With PBE+D3(BJ), we obtain for InGaSe2 in P63mc (under -1.5% of biaxial strain in the (0001) plane) a lattice constant a of 3.831 Å and a lattice constant c of 16.52 Å. Calculations on the (110) surface of InNi₂Nb in P4/mmm, No. 123 (slab thickness = 4.4 Å) with GGA-PBEsol yield a work function of 4.34 eV. With PBE+D3(BJ), we obtain for ZnMgBr₄ in C2/m, No. 12 a mean electron effective mass of 0.34 electron masses. Calculations on a 2D form of WSSe in P3̄m1, No. 164 (1 layer thick) with GGA-PBE (remark: doubtful) yield an ionization potential of 5.77 eV. Calculations on a neutral Al-on-As antisite (site 6 of 7) in Al8As7Sb in Pm (32-atom cell) with GGA-PBEsol (remark: doubtful) yield a net spin moment of the cell of 0.370 μB and a largest spin moment on one atom of 0.043 μB. Calculations on the (0001) surface of beta-Ge₃N₄ (slab thickness = 4.6 Å) with GGA-PBEsol (remark: doubtful) yield a mean distance to the nearest neighbour of 1.789 Å and a shortest distance between two atoms of 1.731 Å. Calculations on Pt substituting for Ni in L10 NiCu in P4/mmm (6.25% Pt) with r²SCAN+SOC (remark: doubtful: the average over energy may be far from the value at the Fermi level itself, and can even change the other way) yield a density of states within about 0.4 eV of the Fermi level of 0.997 states/eV per atom. Calculations on a sheet of HfZrSe2Te2 in Pm (1 layer) with GGA-PBE (remark: doubtful: it includes the strain energy of another functional's geometry) yield a formation energy of -1.10 eV per atom. Calculations on a neutral Pt-on-Se antisite (site 3 of 5) in a sheet of Pt₃SSe₅ (27-atom supercell, elemental reference states) with LDA yield a formation energy of 2.29 eV. Calculations on the (112̄0) surface of InAlAsBi in R3m, No. 160 (slab thickness = 15.6 Å) with r²SCAN yield an electron affinity of 4.18 eV. With LDA, we obtain for a neutral Al vacancy (site 3 of 3) in Na7Al3O8 in P-1 (36-atom cell, from the pure elements) (remark: doubtful: it includes the strain energy of another functional's geometry) a formation energy of 12.57 eV. Calculations on the (11-20) surface of TaNbC in P3m1 (7.8 Å film) with GGA-PBEsol (remark: doubtful: it includes the strain energy of another functional's geometry) yield a surface energy of 3.53 J/m². Calculations on beta-InSe in P63/mmc with r²SCAN+rVV10 yield a calculated band gap of 0.71 eV. In the lab, it shows a band gap of 1.34 eV (12 K, photoluminescence). Calculations on a B dopant on a C site in SnZnLu₆C₂ in P4/mmm, No. 123 (on 1 of 6 sublattice sites) with GGA-PBEsol yield a density of states within about 0.4 eV of the Fermi level of 0.464 states/eV per atom. With MACE-MPA-0 (machine-learned potential), we obtain for SnTiPbBaO₆ in Imm2, No. 44 an elastic Debye temperature of 303.6 K. Calculations on a Hf dopant on a Ta site (site 2 of 2) in Ta₂LuYO₈ in P2, No. 3 (on 1 of 4 sublattice sites) with GGA-PBEsol yield a net spin moment of the cell of 0.973 μB and a largest spin moment on one atom of 0.170 μB.